Computed values

According to DFT (LDA), RuPbTeO6 (space group #149) has a max. atomic spin moment ms of 1.357 μ_B.

As measured, GeO2 (rutile, P42/mnm) has a band gap of 4.68 eV (10 K, optical absorption). According to DFT (LDA), α-PbO2-type germania has a calculated band gap Eg of 1.87 eV.

At the DFT (LDA) level, PbO2 (lead dioxide) (space group #141) (biaxially strained by -1.5% in the (100) plane) shows a DOS within ~0.2 eV of EF of 0.311 states/eV per atom, an E_strain of 4.855 meV/atom and an average in-plane stress (tensile positive) of -3.563 GPa.

According to DFT-PBEsol, Ga6N4PAs (space group #156) has an E_f of -0.25 eV per atom.

According to DFT (r2SCAN), gamma′-PdFe3N has an E_f of -0.15 eV per atom.

At the mTASK level, Cd2Si2P3As (space group C2) shows a hole eff. mass (directional harmonic avg.) of 0.310 m_e.

Experimentally, unstrained SrCO3 (Pnma) has a volume of 12.95 Å³/atom (diffraction). According to hybrid DFT (HSE06), SrCO3 (strontium carbonate) (space group #160) (under uniaxial strain of -1.5% in the [0001] direction) has a cell volume per atom of 13.0 Å^3/atom.

According to MVS, V2BiLuO8 (space group #119) has a me* of 1.62 m_e.

According to DFT-PBEsol, Sc2C3N6 (space group #12) has a lowest optical phonon frequency at Γ (imaginary shown as negative) of 157.0 cm-1, an average electronic part of the relative permittivity of 5.875, a mean phonon thermal conductivity κph at a temperature of 300 K of 10.29 W m-1 K-1, a direction-averaged lattice contribution to the thermal conductivity at room temperature with every element isotopically pure of 10.29 W m-1 K-1 and a long-wavelength index of refraction (isotropic average) of 2.424.

At the r2SCAN+D3(BJ) level, Al2PAsO8 (space group #65) shows a lowest optical phonon frequency at Γ (imaginary shown as negative) of 189.3 cm-1, an average electronic part of the relative permittivity of 3.496 and a long-wavelength index of refraction (isotropic average) of 1.870.

According to DFT-PBEsol, Mo2W2Si7Ge (space group #107) has a bulk modulus B of 221 GPa.

At the DFT (r2SCAN) level, InAl3B2P6 (space group P3m1) shows a cell volume per atom of 18.3 Å^3/atom.

According to optB88-vdW, ZnCd2MgSe4 (space group #6) (at 2 gigapascals) has a calculated min. direct gap of 0.995 eV.

According to DFT (r2SCAN), ZrTa3C4 (space group #187) has a cell volume per atom of 11.5 Å^3/atom.

Experimentally, MgS (Fm-3m) has a bulk modulus of 78.9 GPa. At the DFT-PBEsol level, MgS (magnesium sulfide) (space group #216) shows a bulk modulus B of 58 GPa.

According to DFT (LDA), Ca5OSe4 (space group I-4m2) has a cell volume per atom of 28.2 Å^3/atom.

At the DFT-PBEsol level, In8PdNi3 (space group #221) (remark: doubtful) shows a DOS within ~0.4 eV of EF of 0.396 states/eV per atom.

According to DFT-PBEsol, SnCd7 (space group #225) has a bulk modulus B of 57 GPa.

According to PET-OMAD-S (machine-learned potential), Zn3BeTe4 (space group #115) has an E_f of -0.38 eV per atom.

According to DFT-PBEsol, Ag3ScAs2O8 (space group #12) (at 4 gigapascals) (remark: without LO-TO splitting) has a highest Γ-point phonon frequency of 834 cm-1.

According to Stillinger-Weber (force field), Zn3CdSe3Te (space group #160) has a cell volume per atom of 25.4 Å^3/atom.

According to SevenNet-l3i5 (machine-learned potential), Ti3Ir2CuGaAl2 (space group Amm2) has a cell volume per atom of 14.9 Å^3/atom.

According to WC, Zn3Mg2Se5 (space group #119) has an E_f of -0.86 eV per atom.

According to PET-MAD-S 1.6+D3(BJ) (machine-learned potential), GaInS3 (space group #36) has a lowest optical phonon frequency at Γ (imaginary shown as negative) of 43.37 cm-1.